Task: estimate the DD-RSH-CAM result for O on P's site in Al2AsP (P-4m2).
Answer: (+/0) donor level above the valence band 1.71 eV, (+/0) donor level below the conduction band 0.40 eV, (0/-) acceptor level above the valence band 1.76 eV and (0/-) acceptor level below the conduction band 0.36 eV

Task: estimate the r²SCAN+rVV10 with HSE06 band edges result for Mg replacing In in In₂AsP (P4̄m2, tetragonal) (in the growth that favours it most).
Answer: E_form at the VBM (q = 0) 1.01 eV and E_form at the VBM (q = -1) 1.04 eV

Task: estimate the HSE result for CoCaTe₂O₈(010) surface (Cmmm, orthorhombic) (top layer 2 O, then CaCoTe₂O₄, from the bulk band edges).
Answer: EA 5.43 eV

Q: What does PBE0 give for a complex of Ge replacing La and N replacing O in hexagonal La₂O₃ (P3̄m1, trigonal)?
A: The metastable (4+/3+) transition level above the valence band is 1.92 eV.

Q: What does r²SCAN give for BeHg₃S₄(110) surface (I4̄2m, tetragonal) (top layer HgBeS₂, then S, from the bulk band edges)?
A: The ionization energy is 5.94 eV.

Q: What does DD-RSH-CAM give for Tb on K's site in CsKZrS3 (C2/c) (remark: further charges may be stable; 4f levels left out)?
A: The (2+/+) double donor level above the valence band is 2.94 eV and the (2+/+) double donor level below the conduction band is 1.07 eV.

Task: estimate the r²SCAN+rVV10 result for C₁₃H₁₄Cl₂N₂Pb(001) surface (P2₁/m, monoclinic) (top layer Cl, then 2 H).
Answer: calculated forbidden gap width at the crystal surface 2.98 eV

Q: What does r²SCAN+rVV10 give for Sn₃InSe₆ (P2₁/m, monoclinic)?
A: The exfoliation energy normalised by in-plane area is 24.6 meV Å⁻², the layer exfoliation energy (ΔE_exf) is 59 meV/atom, the Fermi-level DOS of the isolated layer is 0.09 per eV per atom, the work function of the layer is 4.71 eV and the layer height h from lowest to highest nucleus is 9.54 Å.

Q: What does r²SCAN give for the (100) surface of LiBa2OsO6 (Fm-3m) (ending in LiOsO4 over O)?
A: The electron work function is 5.84 eV.

Task: estimate the HSE result for a Zn self-interstitial in K₂Zn(H₂P₂O₇)₂·2H₂O (P1̄, triclinic) (remark: further charges may be stable).
Answer: (2+/+) double donor level above the valence band 3.68 eV, (2+/+) double donor level below the conduction band 3.46 eV, (+/0) donor level above the valence band 4.12 eV and (+/0) donor level below the conduction band 3.02 eV

Q: What does r²SCAN with HSE06 band edges give for an interstitial N atom in anatase (TiO₂) (in the growth that favours it most)?
A: The E_form (E_F at midgap) is 4.05 eV.

Q: What does r²SCAN give for GdH₂ (Fm3̄m, cubic)?
A: The volume is 12.3 Å3/atom.
In experiments on it, the volume is 12.43 Å³/atom (diffraction).

Q: What does r²SCAN with HSE06 band edges give for O replacing S in skutterudite Ge₃Ir₂S₃ (site 18f at 0.03 0.19 0.83)?
A: The PL FWHM (300 K, hole capture, initial charge -1) is 0.34 eV.

Task: estimate the r²SCAN result for a self-trapped electron polaron in Zn₂MgSe₃ (Cc, monoclinic) (remark: no self-trapped carrier was found).
Answer: polaron self-trapping energy 0.00 eV

Q: What does HSE give for the (100) surface of Ti2Mn2CoIrSi2 (P-4m2) (ending in TiMnIrSi over TiMnCoSi, from the bulk band edges)?
A: The EA is 3.47 eV.

Task: estimate the r²SCAN result for Au₅Rb(0001) surface (P6/mmm, hexagonal) (top layer RbAu₂, then 3 Au).
Answer: electron work function 2.88 eV